DFT results

As measured, unstrained PtSn (P63/mmc) has a volume of 19.78 Å³/atom (diffraction).
Task: estimate the PET-OMat-S (machine-learned potential) result for NiAs-type PtSn [No. 194] (+1.5% biaxial strain parallel to (11$\bar{2}$0)).
Answer: volume 21.0 Å³ per atom

Task: estimate the PET-MAD-S 1.6 (machine-learned potential) result for AuAg$_2$Te$_2$ [No. 12] (-1.2% biaxial strain parallel to (010)).
Answer: volume 24.4 Å³ per atom

Q: What does DFT-HSE06 give for MgCd$_5$Te$_6$ [No. 21]?
A: The volume is 35.0 Å³ per atom.

Task: estimate the DFT-r2SCAN result for Mg$_8$S$_5$Se$_2$Te [No. 156].
Answer: volume 24.7 Å³ per atom

Q: What does PET-OMAD-S (machine-learned potential) give for Sn$_5$SSe$_3$Te [No. 107] (+2% axial strain in the [001] direction)?
A: The volume is 27.4 Å³ per atom.

Experiment gives unstrained Sr2CuO3 (Immm) a volume of 14.54 Å³/atom (diffraction).
Task: estimate the DFT-r2SCAN result for distrontium cuprate [No. 71] (-1.5% biaxial strain parallel to (100)).
Answer: volume 14.3 Å³ per atom

Task: estimate the DFT-r2SCAN result for Cr$_6$InSi [No. 200] (-2% biaxial strain parallel to (001)).
Answer: volume 12.1 Å³ per atom

Task: estimate the DFT-r2SCAN result for Ni$_2$AuSn$_4$ [No. 166].
Answer: volume 19.7 Å³ per atom

Task: estimate the PET-MAD-S 1.6 (machine-learned potential) result for Sn$_4$Ge$_2$Se$_3$Te$_3$ [No. 10] (+1% biaxial strain parallel to (001)).
Answer: volume 28.3 Å³ per atom

Task: estimate the DFT-r2SCAN result for Na$_2$AgAuTe$_2$ [No. 187].
Answer: volume 26.6 Å³ per atom

Task: estimate the DFT-HSE06 result for Ba2Zn2In [C2/c].
Answer: volume 31.9 Å³ per atom

Q: What does DFT-HSE06 give for LiNaAl2Se4 [I-42m]?
A: The volume is 24.8 Å³ per atom.